Benchmark for Nd3ReO7 (Cmcm)

Volume
- measured: 13.95 Å³/atom (diffraction)
- calculated, DFT-r2SCAN: 14.04 Å³/atom